Simulation summary

| compound | symmetry | case | method | result | experimental value |
|---|---|---|---|---|---|
| CdB₂O₄ | C2, #5 | - | DFT-r2SCAN | density 5.32 g/cm³; cohesive energy 5.77 eV/atom | - |
| BaSiF6 | P63mc | - | DFT-r2SCAN | formation energy -3.82 eV per atom | BaSiF6 (R-3m): formation enthalpy = -2894 kJ/mol (298 K) |
| MnFe2S4 | I-4 | - | DFT-PBE | volume 20.8 Å³ per atom | - |
| RbKMnAl₄O₉ | C2/m, #12 | - | r2SCAN+U | formation energy -2.87 eV per atom | - |
| Cs2S | P63/mmc | - | DFT-HSE06 | theoretical band gap 3.24 eV | - |
| LaAcF₆ | Pmma, #51 | - | r2SCAN+rVV10 | density 6.98 g/cm³; cohesive energy 6.25 eV/atom | - |
| Gd2Pt2BiSb | P-4m2 | - | DFT-r2SCAN | volume 24.9 Å³ per atom | - |
| IrTeI | Pmmn, #59 | - | r2SCAN+D4 | theoretical band gap 0.00 eV | - |
| dolomite-type BaTi(BO3)2 | R-3 | - | DFT-r2SCAN | volume 12.0 Å³ per atom | volume = 11.92 Å³/atom (diffraction) |
| RbMgP | P4/nmm, #129 | - | DFT-HSE06 | net magnetic moment 0.00 μB per atom | - |
| Sr₃B₄O₆F₆ | C2, #5 | - | DFT-HSE06 | volume 11.1 Å³ per atom | - |
| K₂SeBr₆ | Fm-3m, #225 | - | DFT-r2SCAN | theoretical band gap 1.89 eV | - |
| cryolite-type Na₃NiF₆ | - | - | r2SCAN+U | spin polarisation of a current along its best direction 0.0 %; largest altermagnetic splitting 0.00 eV; mean altermagnetic splitting 0.000 eV; lead of the best altermagnetic order over the best other -0.1 meV per magnetic atom | - |
| Bi₃SbI₂Br₂ | Cm, #8 | gap: HSE06, wavelength: 589, thickness: 500 | r2SCAN+rVV10 | theoretical Kane energy of the transition across the least direct gap 1.18 eV | - |
| CrWO₄ | C2/m, #12 | - | r2SCAN+U | largest atomic moment 2.39 μB; magnetisation 0.00 T; lead of parallel spins over the best other order -21 meV per magnetic atom | - |
| Ni3In | P63/mmc | - | DFT-r2SCAN | formation energy -0.06 eV per atom | formation enthalpy = -0.122 eV per atom (at 298 K) |